rhombohedral SnMgPb2S4 (space group R-3m, rhombohedral) by HSE06 → volume 23.8 Å³ per atom
monoclinic HgCdMg4S6 (space group P2/m, monoclinic) by r2SCAN → conduction-band effective mass 0.30 m_e
orthorhombic NbScF8 (space group Amm2, orthorhombic) by G0W0+BSE → E_b^exc of the direct-exciton ground state 1.835 eV, spectral position of the lowest-energy bright exciton 6.887 eV, photon energy at which the absorption coefficient reaches 10 μm⁻¹ 7.068 eV, optical reflectivity at a wavelength of 589 nm 5.873 %, n(589 nm) 1.640
Sr2FeIr4Ge3 (space group P-4m2) by r2SCAN → N(E) within ~0.2 eV of E_F 0.484 states/eV per atom, spin polarization near the Fermi level -28.76 %, largest atomic spin magnetic moment 3.240 μ_B
triclinic C4H20B4Cl2N2O6 (space group P-1, triclinic), at 3 GPa by rev-vdW-DF2 (remark: doubtful) → directionally averaged hole effective mass (harmonic mean) 5.266 m_e
rhombohedral Ga5N2PBi2 (space group R3m, rhombohedral) by r2SCAN → formation energy per atom -0.05 eV/atom
trigonal Sn3Zr2S6Se4 (space group P3m1, trigonal) by PET-OMat-S+D3(BJ) (machine-learned potential) → elastic tensor component C44 11.41 GPa, polycrystalline Poisson's ratio ν (Hill average) 0.253
tetragonal Ir2YGe2 (space group P4/nmm, tetragonal) by PBEsol (remark: without LO-TO splitting) → highest Γ-point phonon frequency 303 1/cm
Ni3Cd (space group Pmm2), on the lattice of Ni3Ag by HSE06 → net magnetization 0.52 μ_B/atom
Hg2Al3GaTe8 (space group C2) by PBEsol0 → computed band gap E_g 2.46 eV
SrPdH6 (space group R-3m) by MACE-MPA-0+D3(BJ) (machine-learned potential) → lowest zone-center optical phonon frequency (negative if imaginary) 85.17 1/cm
tetragonal CoMnGe (space group I4mm, tetragonal) by WC → N(E) within ~0.2 eV of E_F 0.747 states/eV per atom, average Fermi velocity 2.762 10⁵ m/s, spin polarization near the Fermi level -14.02 %, largest atomic spin magnetic moment 2.058 μ_B; vs expt.: CoMnGe (hexagonal Ni2In-type, P63/mmc): ordered moment = 2.4 μB (for Mn, NMR)
tetragonal SnPbTe2 (space group P4/mmm, tetragonal) by HSE06 → crystal density 7.232 g/cm3, mean nearest-neighbour (NN) spacing 3.217 Å
tetragonal In2GaPBi2 (space group I-4m2, tetragonal) by LDA (remark: without LO-TO splitting) → highest Γ-point phonon frequency 279 1/cm
tetragonal CoLaGe (space group P4/nmm, tetragonal), on the lattice of LaCoSi by LDA → N(E) within ~0.2 eV of E_F 0.751 states/eV per atom, largest atomic spin magnetic moment 0.000 μ_B
tetragonal Pb3ZnPt4Ce2 (space group P-4m2, tetragonal) by r2SCAN → N(E) within ~0.2 eV of E_F 1.698 states/eV per atom, spin polarization near the Fermi level 65.28 %, largest atomic spin magnetic moment 0.755 μ_B